DFT results

Q: What does HSE06 give for double perovskite barium zinc tungstate?
A: The computed Eg (direct) is 4.64 eV.

Task: estimate the OFR2 result for iridium diselenide [Pnma].
Answer: a-axis length 21.019 angstrom, unit-cell parameter b 3.752 angstrom and cell parameter along the c axis 5.947 angstrom
As measured, it has a = 20.94, b = 3.74, c = 5.93 Å (diffraction, on the paper's own axes).